Computed values

ordered Zn0.25Cd0.75Se [No. 215] was studied in PBEsol+D3(BJ), where its arithmetic mean of the Voigt and Reuss shear moduli equals 17.36 GPa, its E_Hill equals 47.56 GPa, its C11 equals 74.09 GPa, its C12 equals 54.24 GPa and its C44 equals 25.25 GPa.
Within MACE-MPA-0 (machine-learned potential), GaAlBAs3 [No. 20] is found to have an arithmetic mean of the Voigt and Reuss shear moduli of 36.98 GPa, an E_Hill of 95.22 GPa, a Poisson's ratio ν_H in the Hill approximation of 0.288, a theoretical Vickers hardness (H_v, empirical model) of 5.583 GPa, a longitudinal sound velocity v_l (polycrystalline) of 5.207 km s⁻¹ and a polycrystalline transverse sound velocity of 2.843 km s⁻¹.
Within PET-MAD-S 1.6 (machine-learned potential), K4LiGaF8 [No. 12] is found to have an arithmetic mean of the Voigt and Reuss shear moduli of 21.22 GPa, an E_Hill of 54.25 GPa, a Poisson's ratio ν_H in the Hill approximation of 0.278, a longitudinal sound velocity v_l (polycrystalline) of 4.744 km s⁻¹, a polycrystalline transverse sound velocity of 2.630 km s⁻¹ and an elastic Debye temperature θ_D of 354.6 K.
Experimentally, NiF2 (P42/mnm) has a shear modulus of 45.9 GPa (rutile, 300 K, Hill average from single-crystal elastic constants, ultrasonic pulse), an ordered moment of 2 μB (tetragonal, for Ni, 23 K), a Poisson's ratio of 0.331 (rutile, 300 K, Hill average from single-crystal elastic constants, ultrasonic pulse), a longitudinal speed of sound of 6.147 km/s (rutile, 300 K, isotropic Hill average from single-crystal elastic constants, ultrasonic pulse) and a transverse speed of sound of 3.088 km/s (rutile, 300 K, isotropic Hill average from single-crystal elastic constants, ultrasonic pulse). Within PBEsol, rutile NiF2 is found to have an arithmetic mean of the Voigt and Reuss shear moduli of 41.45 GPa, an E_Hill of 112.1 GPa, a maximum site-projected spin moment of 1.560 Bohr magnetons, a Poisson's ratio ν_H in the Hill approximation of 0.352, a longitudinal sound velocity v_l (polycrystalline) of 6.074 km s⁻¹ and a polycrystalline transverse sound velocity of 2.901 km s⁻¹.
Within MACE-MPA-0 (machine-learned potential), CuGaW2O8 [No. 3] is found to have an arithmetic mean of the Voigt and Reuss shear moduli of 47.40 GPa, an E_Hill of 128.1 GPa, a Poisson's ratio ν_H in the Hill approximation of 0.351, a longitudinal sound velocity v_l (polycrystalline) of 5.209 km s⁻¹, a polycrystalline transverse sound velocity of 2.493 km s⁻¹ and an elastic Debye temperature θ_D of 370.7 K.
ordered In0.8Ga0.2Bi [No. 119] was studied in PET-OMAD-S (machine-learned potential), where its arithmetic mean of the Voigt and Reuss shear moduli equals 14.23 GPa, its E_Hill equals 37.76 GPa, its C11 equals 57.88 GPa, its C12 equals 19.93 GPa, its C13 equals 30.78 GPa and its C33 equals 47.55 GPa.
MgZnS2 [P4/mmm] was studied in PBE, where its arithmetic mean of the Voigt and Reuss shear moduli equals 48.13 GPa, its E_Hill equals 120.1 GPa, its C11 equals 147.0 GPa, its C12 equals 39.36 GPa, its C13 equals 51.44 GPa and its C33 equals 136.0 GPa.
Within PET-OMat-S (machine-learned potential), CoNiSn4 [R-3m] is found to have an arithmetic mean of the Voigt and Reuss shear moduli of 31.93 GPa, an E_Hill of 85.01 GPa, a C11 of 122.8 GPa, a C12 of 60.17 GPa, a C13 of 67.49 GPa and a C33 of 119.3 GPa.
Within MACE-MPA-0 (machine-learned potential), MgCd2ZnO4 [No. 156] is found to have an arithmetic mean of the Voigt and Reuss shear moduli of 25.06 GPa, an E_Hill of 69.46 GPa, a C11 of 134.3 GPa, a C12 of 77.67 GPa, a C13 of 83.61 GPa and a C33 of 157.9 GPa.
Zn5HgTe6 [No. 156] was studied in PET-OMat-S (machine-learned potential), where its arithmetic mean of the Voigt and Reuss shear moduli equals 18.14 GPa, its E_Hill equals 47.22 GPa, its C11 equals 67.84 GPa, its C12 equals 27.18 GPa, its C13 equals 22.72 GPa and its C33 equals 75.68 GPa.
In3P2As [No. 119] was studied in PBE, where its arithmetic mean of the Voigt and Reuss shear moduli equals 28.86 GPa, its E_Hill equals 73.73 GPa, its C11 equals 99.79 GPa, its C12 equals 23.69 GPa, its C13 equals 42.37 GPa and its C33 equals 80.22 GPa.
Within MACE-MPA-0 (machine-learned potential), MgCo3O4 [No. 38] (remark: not the ground state) is found to have an arithmetic mean of the Voigt and Reuss shear moduli of 35.84 GPa and an E_Hill of 97.53 GPa.
AgSe3 [No. 123] was studied in PET-OMAD-S (machine-learned potential), where its arithmetic mean of the Voigt and Reuss shear moduli equals 10.58 GPa, its E_Hill equals 29.43 GPa, its C11 equals 152.6 GPa, its C12 equals 56.41 GPa, its C13 equals 19.70 GPa and its C33 equals 33.02 GPa.
MoMnHgAl9 [No. 187] was studied in MACE-MPA-0 (machine-learned potential), where its arithmetic mean of the Voigt and Reuss shear moduli equals 14.49 GPa, its E_Hill equals 39.91 GPa, its C11 equals 125.9 GPa, its C12 equals 76.24 GPa, its C13 equals 44.31 GPa and its C33 equals 39.31 GPa.
Within PET-MAD-S 1.6 (machine-learned potential), ZnGeN2 [R3m] is found to have an arithmetic mean of the Voigt and Reuss shear moduli of 88.72 GPa, an E_Hill of 224.6 GPa, a C11 of 304.5 GPa, a C12 of 107.5 GPa, a C13 of 71.06 GPa and a C33 of 330.5 GPa.
Within MACE-MPA-0 (machine-learned potential), Mg4SnSiO8 [No. 216] is found to have an arithmetic mean of the Voigt and Reuss shear moduli of 80.67 GPa, an E_Hill of 206.8 GPa, a C11 of 238.2 GPa, a C12 of 117.6 GPa, a C44 of 98.02 GPa and a Poisson's ratio ν_H in the Hill approximation of 0.282.
Within SevenNet-0 (machine-learned potential), Hf5AlSiC3 [No. 160] is found to have an arithmetic mean of the Voigt and Reuss shear moduli of 71.04 GPa, an E_Hill of 185.6 GPa, a C11 of 247.7 GPa, a C12 of 104.2 GPa, a C13 of 121.0 GPa and a C33 of 251.2 GPa.
MoAg [No. 221] was studied in EAM (force field), where its arithmetic mean of the Voigt and Reuss shear moduli equals 78.68 GPa, its E_Hill equals 210.7 GPa, its Poisson's ratio ν_H in the Hill approximation equals 0.339, its longitudinal sound velocity v_l (polycrystalline) equals 5.602 km s⁻¹, its polycrystalline transverse sound velocity equals 2.764 km s⁻¹ and its elastic Debye temperature θ_D equals 363.4 K.
Sr2HfSiO6 [Fm-3m] was studied in MACE-MPA-0 (machine-learned potential), where its arithmetic mean of the Voigt and Reuss shear moduli equals 114.5 GPa, its E_Hill equals 285.1 GPa, its C11 equals 326.8 GPa, its C12 equals 116.4 GPa, its C44 equals 121.1 GPa and its Poisson's ratio ν_H in the Hill approximation equals 0.245.
Ir3Pd [No. 221] (on the lattice of Ni3Pd) was studied in PET-OMat-S (machine-learned potential), where its arithmetic mean of the Voigt and Reuss shear moduli equals 287.4 GPa, its E_Hill equals 766.3 GPa, its C11 equals 1010 GPa, its C12 equals 644.1 GPa, its C44 equals 389.1 GPa and its Poisson's ratio ν_H in the Hill approximation equals 0.333.
Within PET-OMat-S (machine-learned potential), Al3PSb2 [No. 156] is found to have an arithmetic mean of the Voigt and Reuss shear moduli of 29.90 GPa, an E_Hill of 76.07 GPa, a C11 of 96.84 GPa, a C12 of 37.81 GPa, a C13 of 28.88 GPa and a C33 of 116.6 GPa.
Experiment gives Sn (Fd-3m) a C11 of 69 GPa (inelastic neutron scattering), a C12 of 29.3 GPa (inelastic neutron scattering) and a C44 of 36.2 GPa (semiconducting form). Experiment gives Sn (beta (white tin), I41/amd) a Poisson's ratio of 0.33. Experiment gives Sn (tetragonal (white tin), I41/amd) a Young's modulus of 53 GPa. Experiment gives Sn (β (tetragonal), I41/amd) a shear modulus of 20.6 GPa. alpha-Sn [Fd-3m] was studied in MACE-MPA-0 (machine-learned potential), where its arithmetic mean of the Voigt and Reuss shear moduli equals 10.71 GPa, its E_Hill equals 29.25 GPa, its C11 equals 48.08 GPa, its C12 equals 30.23 GPa, its C44 equals 12.10 GPa and its Poisson's ratio ν_H in the Hill approximation equals 0.365.
In experiments on InAs (F-43m), the shear modulus is 30.5 GPa (isotropic average) and the Young's modulus is 74 GPa. Within GFN1-xTB (tight binding), WZ InAs is found to have an arithmetic mean of the Voigt and Reuss shear moduli of 14.89 GPa, an E_Hill of 40.84 GPa, a C11 of 73.56 GPa, a C12 of 44.11 GPa, a C13 of 37.68 GPa and a C33 of 91.05 GPa.
In the lab, InN (P63mc) shows a C12 of 104 GPa (wurtzite, 300 K). In the lab, InN (P63mc) shows a C11 of 225 GPa (film, grazing-incidence inelastic x-ray scattering), a C13 of 108 GPa (film, grazing-incidence inelastic x-ray scattering) and a C33 of 265 GPa (film, grazing-incidence inelastic x-ray scattering). wurtzite InN [P63mc] was studied in PET-OMAD-S+D3(BJ) (machine-learned potential), where its arithmetic mean of the Voigt and Reuss shear moduli equals 48.43 GPa, its E_Hill equals 130.1 GPa, its C11 equals 208.8 GPa, its C12 equals 113.4 GPa, its C13 equals 95.97 GPa and its C33 equals 220.4 GPa.